ZnMo2O7 in P21
functional: DFT (r2SCAN)
calculated direct gap Eg^dir: 3.67 eV

La3GaSe6 in Cmc21
functional: hybrid DFT (HSE06)
calculated direct gap Eg^dir: 2.52 eV
calculated band gap in the presence of spin-orbit coupling: 2.47 eV

WSbAsO₆ in Amm2
functional: hybrid DFT (HSE06)
calculated direct gap Eg^dir: 3.58 eV
D_calc: 6.24 g/cm^3
signed distance to the hull of all other phases (positive above): 35 meV per atom

DySnO₃Cl in C2/m
functional: hybrid DFT (HSE06)
remark: 4f levels left out
calculated direct gap Eg^dir: 5.00 eV

Cu₂SiSe₃ in Cc
functional: hybrid DFT (HSE06)
calculated direct gap Eg^dir: 1.45 eV

cubic BAs in F-43m
functional: hybrid DFT (HSE06)
calculated direct gap Eg^dir: 4.12 eV
D_calc: 5.24 g/cm^3
signed distance to the hull of all other phases (positive above): 14 meV per atom
lab value: smallest direct gap 4.12 eV (zinc blende, 300 K, spectroscopic ellipsometry), density 5.22 g/cm³ (zincblende, 300 K)

mercury beryllium selenide Hg₃BeSe₄ in I-42m
functional: DFT (r2SCAN)
calculated direct gap Eg^dir: 0.29 eV

KSi in I41/acd
functional: hybrid DFT (HSE06)
calculated direct gap Eg^dir: 1.96 eV

PbSi₃Te₄ in R3m
functional: hybrid DFT (HSE06)
calculated direct gap Eg^dir: 0.78 eV

Ga₄SiO₈ in C2/m
functional: hybrid DFT (HSE06)
calculated direct gap Eg^dir: 4.62 eV
D_calc: 5.31 g/cm^3
signed distance to the hull of all other phases (positive above): 67 meV per atom

mercury cadmium telluride Hg₃CdTe₄ in P-43m
functional: hybrid DFT (HSE06)
calculated direct gap Eg^dir: 0.33 eV

KNaSe in Pnma
functional: hybrid DFT (HSE06)
calculated direct gap Eg^dir: 3.11 eV
calculated band gap in the presence of spin-orbit coupling: 3.01 eV

AuCN in P6mm
functional: hybrid DFT (HSE06)
calculated direct gap Eg^dir: 2.34 eV

Al₂SbP in I-42d
functional: hybrid DFT (HSE06)
calculated direct gap Eg^dir: 1.80 eV
calculated band gap in the presence of spin-orbit coupling: 1.70 eV

α-MgSO₄
functional: r2SCAN+U+rVV10
calculated direct gap Eg^dir: 6.70 eV

4H-BaSrMn₂O₆
functional: r2SCAN+U
calculated direct gap Eg^dir: 2.27 eV

silver platinum oxide AgPtO₂ in P2/m
functional: hybrid DFT (HSE06)
calculated direct gap Eg^dir: 2.09 eV

ZrSnSe4 in P2/m
functional: hybrid DFT (HSE06)
calculated direct gap Eg^dir: 0.96 eV
D_calc: 5.00 g/cm^3
signed distance to the hull of all other phases (positive above): 60 meV per atom

calcium silver tantalum oxide Ca₂AgTaO₆ in P2₁/m
functional: hybrid DFT (HSE06)
calculated direct gap Eg^dir: 1.87 eV

MoTeSe in P-3m1
functional: hybrid DFT (HSE06)
calculated direct gap Eg^dir: 1.63 eV

SrAs₂O₆ in P6₃/mcm
functional: hybrid DFT (HSE06)
calculated direct gap Eg^dir: 5.97 eV
calculated band gap in the presence of spin-orbit coupling: 5.69 eV
D_calc: 4.97 g/cm^3
signed distance to the hull of all other phases (positive above): -81 meV per atom

24R-SiC
functional: hybrid DFT (HSE06)
calculated direct gap Eg^dir: 3.80 eV
lab value: SiC (cubic, F-43m): smallest direct gap 6.0 eV (300 K)

silver indium gallium sulfide Ag₂InGaS₄ in I-4
functional: r2SCANh
calculated direct gap Eg^dir: 1.84 eV
calculated band gap in the presence of spin-orbit coupling: 1.83 eV
D_calc: 4.77 g/cm^3
signed distance to the hull of all other phases (positive above): 0 meV per atom

HgBeSe2 in I-42d
functional: hybrid DFT (HSE06)
calculated direct gap Eg^dir: 1.90 eV